- Al2AsSb (space group P3m1): r²SCAN hole effective mass mh* harmonically averaged over directions 0.264 m_e, modulus of rigidity (Hill average) 36.64 GPa, Hill-averaged Young's modulus 92.15 GPa, elastic stiffness c11 116.2 GPa, elastic stiffness c12 41.11 GPa
- Y2AlVO7 (space group Cm, No. 8): GGA-PBEsol (remark: doubtful) hole effective mass mh* harmonically averaged over directions 5.309 m_e
- BaSrZr2O6 (space group Amm2, No. 38), +0.5% uniaxial deformation along [001]: GGA-PBEsol (remark: doubtful) hole effective mass mh* harmonically averaged over directions 1.330 m_e
- AlTaO4 (space group C2/m, No. 12), -2.4% (001) biaxial strain: GGA-PBEsol hole effective mass mh* harmonically averaged over directions 2.442 m_e, mean in-plane stress (negative in compression) -10.50 GPa
- ZnSiN2 (space group P3m1, No. 156): GLLB-SC hole effective mass mh* harmonically averaged over directions 1.125 m_e
- SnGeBi4Te8, sheet: GGA-PBE hole effective mass mh* harmonically averaged over directions 0.669 m_e
- WMoSe2Te2 (space group P-6m2, No. 187), -0.5% (0001) biaxial strain: LDA (remark: doubtful) hole effective mass mh* harmonically averaged over directions 0.845 m_e
- MgSnO2 (space group P4mm, No. 99), at p = 4 GPa: r²SCAN+D3(BJ) hole effective mass mh* harmonically averaged over directions 0.851 m_e
- AgAuI2 (space group P3m1): PBE+D3(BJ) (remark: doubtful) hole effective mass mh* harmonically averaged over directions 0.951 m_e
- GaB2As3 (space group Imm2, No. 44), +0.5% (001) biaxial strain: GGA-PBE hole effective mass mh* harmonically averaged over directions 0.199 m_e, E(ε) − E(0) 0.542 meV/atom, mean in-plane stress (negative in compression) 1.028 GPa
- ScInC3N6 (space group R3c, No. 161): r²SCAN hole effective mass mh* harmonically averaged over directions 1.204 m_e
- Rb3NbO8 (space group I-42m, No. 121), using the K3NbO8 cell parameters: r²SCAN (remark: doubtful) hole effective mass mh* harmonically averaged over directions 3.765 m_e
- Mo4S4SeTe3 (space group Pm, No. 6), under biaxial strain of +1% in the (001) plane, other dimensions fixed: r²SCAN+D3(BJ) hole effective mass mh* harmonically averaged over directions 1.082 m_e, E(ε) − E(0) 2.705 meV/atom, mean in-plane stress (negative in compression) 2.123 GPa
- ilmenite-type MgGeO3: LDA (remark: doubtful) hole effective mass mh* harmonically averaged over directions 1.992 m_e
- 2H-WSe2 (space group P63/mmc): rVV10 (remark: doubtful) hole effective mass mh* harmonically averaged over directions 0.903 m_e; vs experimental value: WSe2 (monolayer, P63/mmc): hole mass = 0.45 m_e (monolayer, temperature dependence of Shubnikov-de Haas oscillation amplitude)
- GaAl7N8 (space group Cm), at 7.5 GPa: GGA-PBEsol hole effective mass mh* harmonically averaged over directions 0.692 m_e
- B3 AlSb, -1% uniaxial deformation along [111]: PBE+D3 hole effective mass mh* harmonically averaged over directions 0.180 m_e; vs experimental value: unstrained AlSb (F-43m): hole mass = 0.4 m_e
- In3AlO6 (space group R3, No. 146): GGA-PBE (remark: doubtful) hole effective mass mh* harmonically averaged over directions 1.706 m_e
- W3MoS8 (space group P-6m2, No. 187), -1.2% (0001) biaxial strain: PBE+D3(BJ) hole effective mass mh* harmonically averaged over directions 0.724 m_e, E(ε) − E(0) 4.993 meV/atom, mean in-plane stress (negative in compression) -3.748 GPa
- Cs2Ni3P2I2 (space group Fmm2), +1% biaxial strain in the (100) plane, other dimensions held: GGA-PBEsol (remark: doubtful) hole effective mass mh* harmonically averaged over directions 4.445 m_e
- KLaZrTiO6 (space group P2/m): r²SCAN (remark: doubtful) hole effective mass mh* harmonically averaged over directions 1.422 m_e
- CsLaSn2O6 (space group I-42m): GGA-PBEsol (remark: doubtful) hole effective mass mh* harmonically averaged over directions 1.958 m_e
- AlB3N4 (space group Imm2, No. 44), at p = 3 GPa: r²SCAN+D3(BJ) (remark: doubtful) hole effective mass mh* harmonically averaged over directions 1.126 m_e
- Sc4YAlN6 (space group C2, No. 5): GGA-PBE hole effective mass mh* harmonically averaged over directions 0.388 m_e, modulus of rigidity (Hill average) 135.2 GPa, Hill-averaged Young's modulus 328.3 GPa
- CuInP2Se6, two-dimensional (2D) nanosheet, uniaxial Δa/a0 = +2% at fixed transverse dimensions, with a the shortest lattice vector: GGA-PBEsol (remark: doubtful) hole effective mass mh* harmonically averaged over directions 0.538 m_e
- PbCdS2 (space group P3m1, No. 156): LDA (remark: doubtful) hole effective mass mh* harmonically averaged over directions 0.616 m_e
- Na2TeO3 (space group Pma2, No. 28): RPBE hole effective mass mh* harmonically averaged over directions 1.905 m_e
- RbF, two-dimensional (2D) nanosheet: r²SCAN (remark: doubtful) hole effective mass mh* harmonically averaged over directions 1.910 m_e
- Hf4Ti2SiGeO16 (space group P-4m2): r²SCAN hole effective mass mh* harmonically averaged over directions 5.424 m_e
- LaLuO3 (space group P2_1/m, No. 11), +1% (001) biaxial strain: GGA-PBEsol (remark: doubtful) hole effective mass mh* harmonically averaged over directions 2.622 m_e
- Ca2Bi2Se5 (space group P-3m1): LDA (VWN) hole effective mass mh* harmonically averaged over directions 0.347 m_e
- MgS (space group Fm-3m), on the lattice of MgSe: GGA-PBE hole effective mass mh* harmonically averaged over directions 0.470 m_e